Ca$_2$Ti$_2$MnO$_8$ (space group #12); DFT (r2SCAN); largest spin moment on one atom 2.503 μB
ordered W$_{0.5}$Mo$_{0.5}$Se$_2$ (space group #2), $\mathrm{Sb_{Mo}}$ defect, 1 in 4; PBE+D3(BJ); largest spin moment on one atom 0.256 μB
vanadium(III) bromide, two-dimensional (2D) nanosheet; WC; largest spin moment on one atom 1.876 μB
Bi$_2$ScFeO$_6$ (space group #146); hybrid DFT (HSE06); largest spin moment on one atom 4.195 μB
Na$_2$NiAlF$_7$ (space group #74); DFT-PBEsol; largest spin moment on one atom 1.649 μB; vs measured: Na2NiAlF7 (phase not stated): ordered moment 1.1 μB (for Ni, 4.2 K, neutron diffraction)
Zn15InS16 (space group P3m1); r2SCAN+D3(BJ)-ATM (remark: doubtful: the moment doesn't fit the electron count, so bands are partly filled on this k-mesh); largest spin moment on one atom 0.126 μB
EuIn$_2$As$_2$ (space group #194); DFT (r2SCAN); largest spin moment on one atom 6.836 μB
ilmenite-type nickel(II) titanate; DFT-PBEsol (remark: not the ground state); largest spin moment on one atom 1.486 μB; vs measured: ordered moment 2.3 μB (for Ni, neutron diffraction)
chromium(III) selenide (space group #148); DFT-PBEsol; largest spin moment on one atom 2.648 μB; vs measured: ordered moment 2.6 μB (for Cr, 6.5 K, quoted from the magnetic structure study of Adachi et al.)
MgFeF4 (space group Cmmm), (010) surface, 10.3 Å film; DFT-PBEsol; largest spin moment on one atom 3.604 μB
LiCoF$_4$ (space group #14), (010) facet, 7.2 Å film; r2SCAN+rVV10 (remark: not the ground state); largest spin moment on one atom 2.929 μB
CaMgFeH$_6$ (space group #216), $\mathrm{Al_{Fe}}$ defect, 1 in 4; mBJ; largest spin moment on one atom 0.255 μB
LaBi2FeO6 (space group R3); WC; largest spin moment on one atom 3.952 μB
WVS3Se (space group P3m1, No. 156); hybrid DFT (HSE06); largest spin moment on one atom 1.043 μB
nickel orthotitanate (space group #227); DFT-PBEsol; largest spin moment on one atom 1.497 μB
cesium tin(IV) chloride (space group #225), neutral $\mathrm{Vac_{Sn}}$ defect, 36-atom cell; DFT (LDA) (remark: doubtful); largest spin moment on one atom 0.616 μB
Ba$_2$CoO$_4$ (space group #62); DFT (r2SCAN) (remark: not the ground state); largest spin moment on one atom 2.905 μB; vs measured: Ba2CoO4 (P21/c): ordered moment 2.69 μB (for Co, at 5 K, by neutron diffraction, on a single crystal)
Ca$_3$BN$_3$ (space group #123), neutral $\mathrm{Vac_{Ca}}$ defect (6-fold site), 28-atom cell; PBE+D4; largest spin moment on one atom 0.543 μB
manganese selenide (space group #12), under +2% of biaxial strain in the (11-20) plane; hybrid DFT (HSE06); largest spin moment on one atom 4.408 μB
Bi$_4$V$_4$O$_{15}$Cl (space group #1); DFT (r2SCAN); largest spin moment on one atom 0.687 μB
TiNbO$_4$ (space group #113); DFT (r2SCAN); largest spin moment on one atom 0.397 μB
ordered Si$_{1.5}$Ge$_{1.5}$N$_4$ (space group #6), $\mathrm{Sb_{Ge}}$ defect (site 1 of 3), 1 in 6; PBE+D3; largest spin moment on one atom 0.445 μB
iron oxychloride (space group #59), two-dimensional (2D) nanosheet, 2 layers; DFT (r2SCAN) (remark: not the ground state); largest spin moment on one atom 3.816 μB
CuZn$_2$As$_2$O$_8$ (space group #2), (001) facet, 6.3 Å film; DFT (r2SCAN); largest spin moment on one atom 0.675 μB